When orthorhombic NbZr₃Si₂ [Cmcm, orthorhombic] is calculated with PBEsol, the DOS within ~0.4 eV of E_F is 0.491 states/eV per atom.

We ran LAK on W2TiMoTe8 [P3m1] and found that its DOS within ~0.4 eV of E_F is 0.225 states/eV per atom.

When Cd3S2Te [P-3m1] is calculated with PBEsol, the DOS within ~0.4 eV of E_F is 0.193 states/eV per atom.

We ran PBEsol on Ni2BiSbAs2 [P21] and found that its DOS within ~0.4 eV of E_F is 0.437 states/eV per atom.

When orthorhombic VMo₃S₈ [Cmcm, orthorhombic] is calculated with optB88-vdW, the DOS within ~0.4 eV of E_F is 0.360 states/eV per atom.

When orthorhombic GaCo₆Fe₅ [Cmmm, orthorhombic] is calculated with PBEsol, the DOS within ~0.4 eV of E_F is 0.767 states/eV per atom, the spin polarization near the Fermi level is -57.56 %, the G_VRH is 100.4 GPa, the Young's modulus (Voigt–Reuss–Hill average) is 260.1 GPa, the largest on-site spin moment is 2.778 μ_B and the ν_H is 0.296.

In experiments on unstrained Sn2Mn3 (Pnma), the ordered moment is 2.3 μB (powder, for Mn, neutron diffraction at low temperature). We ran HSE12 on orthorhombic Sn₂Mn₃ [Pnma, orthorhombic] (biaxial ε_∥ = -2.25%, (001) plane) and found that its DOS within ~0.4 eV of E_F is 0.289 states/eV per atom, its spin polarization near the Fermi level is -3.28 % and its largest on-site spin moment is 4.411 μ_B.

When orthorhombic Co₆TiSi₅ [Cmmm, orthorhombic] (at p = 6 GPa) is calculated with mBEEF, the DOS within ~0.4 eV of E_F is 0.324 states/eV per atom, the spin polarization near the Fermi level is 34.93 % and the largest on-site spin moment is 1.071 μ_B.